lithium aluminum diselenide (LiAlSe₂) (I4̄2d, no. 122) by r²SCANh → computed smallest direct gap 4.10 eV, ρ 3.43 g cm⁻³, E_hull (compound itself excluded from the hull) -104 meV/atom [measured: LiAlSe2 (Pna21): band gap 3.6 eV (powder, optical band gap)]
Ba₆O₅(OH)₂ (P1, no. 1) by r2SCAN → computed smallest direct gap 2.57 eV
Ba₂LaInO₅ (Ima2, no. 46) by HSE06 → computed smallest direct gap 2.74 eV
NaInSe2 (I4/mcm) by HSEsol → computed smallest direct gap 2.42 eV, ρ 4.99 g cm⁻³, E_hull (compound itself excluded from the hull) 22 meV/atom
HfMoO₄(TeO₃) (P3m1, no. 156) by HSE06 → computed smallest direct gap 5.04 eV, computed band gap in the presence of spin-orbit coupling 4.90 eV
SrCoSi2O6 (C2/c) by PBEsol → computed smallest direct gap 0.17 eV
Cs₃KSiS₄ (R3m, no. 160) by PBE → computed smallest direct gap 2.38 eV
dirubidium peroxide (Rb₂O₂) (Pnma, no. 62) by HSE06 → computed smallest direct gap 3.98 eV
NbSe₂I₂ (P1̄, no. 2) by HSE06 → computed smallest direct gap 1.84 eV
LiLa2BiI6 (Cm) by r²SCAN+D4 → computed smallest direct gap 0.90 eV
LuAgS₂ (I4₁md, no. 109) by HSE06 → computed smallest direct gap 3.15 eV, ρ 6.75 g cm⁻³, E_hull (compound itself excluded from the hull) 28 meV/atom
CuZrTe2Cl6 (P-1) by HSE06 → computed smallest direct gap 1.56 eV
silver tetrachloropalladate(II) (Ag₂PdCl₄) (Cmce, no. 64) by HSE06 → computed smallest direct gap 2.42 eV
K₂NaInBr₄ (P4/mmm, no. 123) by HSE06 → computed smallest direct gap 2.36 eV
Na2SnTe2 (P-3m1) by HSEsol → computed smallest direct gap 1.87 eV, ρ 4.48 g cm⁻³, E_hull (compound itself excluded from the hull) 79 meV/atom
Cs₂TlGaF₆ (Fm3̄m, no. 225) by HSE06 → computed smallest direct gap 6.63 eV